orthorhombic Bi2Se3 (Pnma), sheet, 2 layers by r2SCAN+D4 -> ionization potential (IP) 5.5 eV
TaInP2Br2, 2D sheet by DFT-PBE -> ionization potential (IP) 5.8 eV
(11-20) PbCdSnTe$_{3}$ surface (P3m1, No. 156), 4.4 Å film by DFT-r2SCAN -> ionization potential (IP) 5.1 eV
BiSb (R3m), (11-20) surface, 6.6 Å film by TPSS -> ionization potential (IP) 4.4 eV
(100) GaAl$_{2}$SbAs$_{2}$ surface (I-4m2, No. 119), 8.4 Å film by PBE+D3 -> ionization potential (IP) 4.9 eV
(11-20) InGaAlAs$_{3}$ surface (P3m1, No. 156), 4.2 Å film by DFT-HSE06 -> ionization potential (IP) 5.8 eV
Ruddlesden-Popper Ba2SnO4 (I4/mmm), (001) surface, 13.2 Å film by HSE06@PBE -> ionization potential (IP) 5.0 eV
(010) Cd$_{2}$ZnSTe$_{2}$ surface (Cm, No. 8), 8.8 Å film by DFT-PBE -> ionization potential (IP) 5.5 eV
(11-20) ordered Cd$_{0.5}$Zn$_{0.5}$Te surface (R3m, No. 160), 6.6 Å film by DFT-PBEsol -> ionization potential (IP) 5.2 eV
Be3ZnS2Se2 (R3m), (11-20) surface, 3.6 Å film by DFT-PBEsol -> ionization potential (IP) 6.4 eV
zinc-blende GaN (F-43m), (110) surface, 9.6 Å film by PBE+D3(BJ) -> ionization potential (IP) 5.8 eV [experiment: GaN (P63mc): ionisation energy = 7.5 eV (p-type; sum of electron affinity and band gap)]
(100) ordered MgSn$_{0.5}$Si$_{0.5}$N$_{2}$ surface (I-4, No. 82), 4.7 Å film by HSE06@PBE -> ionization potential (IP) 5.2 eV
(010) ordered GaP$_{0.25}$As$_{0.75}$ surface (Cm, No. 8), 4.0 Å film by DFT-PBEsol -> ionization potential (IP) 5.3 eV
(0001) α-quartz SiO$_{2}$ surface, 11.0 Å film by DFT-PBE -> ionization potential (IP) 8.4 eV [experiment: SiO2 (amorphous): ionisation energy = 9.4 eV]
α-GeSe (Pnma), sheet, 4 layers by DFT-r2SCAN -> ionization potential (IP) 4.7 eV [experiment: GeSe (orthorhombic (GeS-type, Pnma)): ionisation energy = 5.47 eV (photoemission)]
Y2ScInN4 (C2/m), (010) surface, 8.4 Å film by DFT-PBEsol -> ionization potential (IP) 3.5 eV
GaNbS$_{2}$Se$_{2}$ (Pm, No. 6), 2D sheet, 1 layer by DFT (LDA) (remark: doubtful) -> ionization potential (IP) 5.6 eV
O1-NiO$_{2}$, 2D sheet, 3 layers by PBE+D2 -> ionization potential (IP) 7.8 eV
Si3CGe2 (Imm2), (100) surface, 3.6 Å film by DFT-PBE -> ionization potential (IP) 5.0 eV
(11-20) Ga$_{2}$NAs surface (R3m, No. 160), 3.6 Å film by DFT-PBE -> ionization potential (IP) 5.4 eV
(11-20) Al$_{2}$O$_{3}$ surface (R3m, No. 160), 9.1 Å film by DFT-PBE -> ionization potential (IP) 6.7 eV
CuPt-ordered InAlP2 (R3m), (11-20) surface, 8.0 Å film by HSEsol -> ionization potential (IP) 6.0 eV
(111) antifluorite Li$_{2}$O surface, 7.9 Å film by MS2 -> ionization potential (IP) 4.0 eV
(11-20) B$_{2}$NP surface (R3m, No. 160), 8.7 Å film by DFT-PBEsol -> ionization potential (IP) 4.8 eV
ScBiSb$_{2}$Te$_{6}$, neutral missing tellurium atom (V$_\text{Te}$) (site 3 of 6) in a sheet, 20-atom cell by DFT-HSE06 (remark: doubtful) -> ionization potential (IP) 4.9 eV
BiSb$_{3}$Se$_{4}$Te$_{2}$ (Pm, No. 6), 2D sheet, 2 layers by r2SCAN+rVV10 -> ionization potential (IP) 5.4 eV
2H-SnS2 (P-3m1), sheet, 1 layer by DFT-r2SCAN -> ionization potential (IP) 7.1 eV [experiment: SnS2 (P-3m1): ionisation energy = 6.44 eV (single crystal, 300 K, slight surface contamination, possible band bending, XPS)]
Si3H, sheet by RPBE -> ionization potential (IP) 4.6 eV
(110) zinc-blende SnC surface, 3.6 Å film, hydrogen-capped by DFT-PBEsol -> ionization potential (IP) 5.0 eV
SnSSe (P63mc), sheet, 4 layers by PBE+D3(BJ) (remark: doubtful) -> ionization potential (IP) 6.3 eV
epsilon-GaSe, 2D sheet, 1 layer by HSE06@PBE -> ionization potential (IP) 6.3 eV [experiment: GaSe (P-6m2): ionisation energy = 5.4 eV (ultraviolet photoemission in ultrahigh vacuum)]
lautite (CuAsS), (010) face, 5.6 Å film by DFT-PBEsol -> ionization potential (IP) 5.0 eV